{"formula": "α-titanium", "case": "ε_biax = +2.4% in the (0001) plane", "xc": "MEAM (force field)", "volume per atom [Å^3/atom]": 18.1, "lab value": "unstrained Ti (P63/mmc): volume 17.66 Å³/atom (diffraction)"}
{"formula": "In2NSb", "sg": "R3m", "case": "+1.5% uniaxial strain along [11-20]", "xc": "PET-OMat-S (machine-learned potential)", "ΔE vs. the undeformed cell [meV/atom]": 0.301, "axial stress under uniaxial loading (tensile positive) [GPa]": 0.272}
{"formula": "Ca2TiVO6", "sg": "P4/mmm", "xc": "DFT-PBEsol", "remark": "doubtful", "formation enthalpy [eV atom⁻¹]": -3.02}
{"formula": "ZrTaN2", "sg": "R-3m, #166", "case": "at p = 6 GPa", "xc": "DFT-PBEsol", "lattice parameter along the a axis [Å]": 3.134, "c [Å]": 15.35, "crystal density [g cm⁻³]": 11.46, "average nearest-neighbour interatomic distance [Å]": 2.198, "average distance from the Ta site to its 6 nearest neighbors [Å]": 2.180}
{"formula": "SrPbSc4O8", "sg": "Amm2", "xc": "MACE-MPA-0 (machine-learned potential)", "volume per atom [Å^3/atom]": 13.1}
{"formula": "HfSn2Se6", "sg": "P-3m1, #164", "xc": "rev-vdW-DF2", "theoretical energy band gap [eV]": 0.33}
{"formula": "ZrGe2SiO8", "sg": "Cmmm, #65", "case": "(001) in-plane biaxial strain of +1.6%, no out-of-plane cell relaxation", "xc": "DFT-PBEsol", "ΔE vs. the undeformed cell [meV/atom]": 6.362, "average in-plane normal stress (+ tensile, − compressive) [GPa]": 6.716}
{"formula": "EuPtAlGe2", "sg": "Imm2, #44", "xc": "optB86b-vdW+U", "D(EF) [states/eV per atom]": 0.332, "spin polarisation near the Fermi level [%]": 1.36, "largest local magnetic moment (spin contribution) [Bohr magnetons]": 6.708}
{"formula": "W3GeSi5", "sg": "Fmm2, #42", "case": "under uniaxial strain of -3% in the [001] direction", "xc": "PBE+SOC", "remark": "doubtful", "DOS near EF (about ±0.2 eV) [states/eV per atom]": 0.085}
{"formula": "A15 niobium-germanium", "xc": "rSCAN", "DOS near EF (about ±0.2 eV) [states/eV per atom]": 1.288}
{"formula": "chalcopyrite CdSnSb2", "xc": "DFT-PBE", "VRH shear modulus G [GPa]": 16.96, "VRH-averaged elastic modulus E [GPa]": 44.02, "elastic stiffness coefficient c11 [GPa]": 51.74, "elastic stiffness coefficient c12 [GPa]": 28.71, "elastic stiffness coefficient c13 [GPa]": 28.62, "elastic stiffness coefficient c33 [GPa]": 51.09}
{"formula": "C11Si", "sg": "Cm", "xc": "DFT (r2SCAN)", "direction-averaged hole mass mh (harmonic mean) [m_0]": 0.469}
{"formula": "Na5AgF6", "sg": "P2/m, #10", "case": "+2.4% uniaxial deformation along [100], cell otherwise fixed", "xc": "DFT-PBE", "CBM effective mass [m_0]": 0.70}
{"formula": "Sc4InN5", "sg": "Immm", "case": "+0.75% biaxial strain in the (100) plane", "xc": "DFT-PBEsol", "direction-averaged hole mass mh (harmonic mean) [m_0]": 0.452, "ΔE vs. the undeformed cell [meV/atom]": 1.685, "average in-plane normal stress (+ tensile, − compressive) [GPa]": 3.352}
{"formula": "baddeleyite-type hafnium oxide", "case": "ε_biax = -1.5% in the (001) plane", "xc": "DFT (r2SCAN)", "volume per atom [Å^3/atom]": 11.2, "lab value": "unstrained HfO2 (P21/c): volume 11.53 Å³/atom (diffraction)"}
{"formula": "CsNa7Fe2O6", "sg": "C2/m, #12", "xc": "DFT (r2SCAN)", "largest local magnetic moment (spin contribution) [Bohr magnetons]": 3.530}
{"formula": "ZrHfN2", "sg": "P4/mmm, #123", "xc": "MACE-MPA-0 (machine-learned potential)", "volume per atom [Å^3/atom]": 11.9}
{"formula": "germanium diselenide (GeSe2)", "case": "two-dimensional crystal, constrained to the HfSe2 lattice", "xc": "DFT-PBEsol", "remark": "doubtful: the gap is so narrow that the bands may be crossed or inverted", "theoretical direct gap Eg,dir [eV]": 0.451}
{"formula": "AgLi7O4", "sg": "P2/m, #10", "xc": "DFT-PBEsol", "crystal density [g cm⁻³]": 2.463, "average nearest-neighbour interatomic distance [Å]": 1.815, "lattice parameter along the a axis [Å]": 4.600, "length of lattice vector b [Å]": 5.704, "c [Å]": 5.665, "angle β between the conventional lattice vectors a and c [°]": 90.43}
{"formula": "In2TeS", "sg": "Ima2, #46", "xc": "DFT (r2SCAN)", "volume per atom [Å^3/atom]": 29.8}
{"formula": "TaNb2WB4", "sg": "R3m, #160", "xc": "PET-OMAD-S (machine-learned potential)", "formation enthalpy [eV atom⁻¹]": -0.51}
{"formula": "Pb2ScVO6", "sg": "Amm2", "case": "on the lattice of Pb2ScNbO6", "xc": "DFT-PBEsol", "polycrystalline shear wave velocity [km/s]": 2.034, "Debye characteristic temperature from elastic data [K]": 283.6}
{"formula": "MgSc2HfO6", "sg": "P-3m1, #164", "xc": "mBJ", "CBM effective mass [m_0]": 1.11}
{"formula": "Mn2HgS3", "sg": "P3m1", "xc": "DFT-PBE", "magnetic moment per atom [Bohr magnetons per atom]": 1.65}